Simulation summary

Crystal & Symmetry & System & Method & Calculated VBM–CBM gap [eV] & lab value \\
\hline
Be2Cd3Se5 & R3m & - & TASK & 2.28 & - \\
BBa$_{3}$O$_{3}$Sb & #194 & - & mBJ & 2.31 & - \\
Si$_{3}$Sn & #42 & - & mBEEF & 0.54 & - \\
CdMg$_{2}$Se$_{4}$Zn & #25 & - & HSE06 hybrid DFT & 2.62 & - \\
antifluorite lithium telluride & - & - & v2-sregTM & 2.66 & - \\
La$_{2}$PPt$_{2}$Sb & #156 & - & revTPSS & 0.00 & - \\
hexagonal gallium phosphide & - & +1.5% biaxial strain in the (10-10) plane, other dimensions held & M06-SX & 2.10 & GaP (wurtzite, P63mc): band gap = 2.13 eV (nanostructure, 4 K) \\
rhombohedral cadmium metastannate & - & +1.5% uniaxial strain along [11-20] & GW (G₀W₀@PBE) & 2.23 & unstrained CdSnO3 (ilmenite, R-3): band gap = 3.07 eV \\
ScNaTe2 & P-3m1 & - & evGW@r²SCAN & 2.46 & ScNaTe2 (R-3m): band gap = 1.2 eV (powder, optical absorption) \\
In$_{2}$Se$_{4}$Sr & #97 & on the lattice of CaIn2Se4 & evGW0@r²SCAN & 3.07 & - \\
La2InGe & Amm2 & - & HSE06 hybrid DFT & 0.00 & - \\
Ag8CuNi & Cmmm & -3% biaxial strain in the (001) plane & HSE06 hybrid DFT & 0.00 & - \\
NiPtSn2 & P-3m1 & on the lattice of NiPtBi2 & HSE06 hybrid DFT & 0.00 & - \\
CdGa$_{3}$Mg$_{2}$Sc$_{6}$ & #65 & - & r2SCAN meta-GGA & 0.00 & - \\
NiPZn & #216 & - & PBEsol+DMFT & 0.00 & - \\
AgPt$_{5}$ & #65 & - & HSE06 hybrid DFT & 0.00 & - \\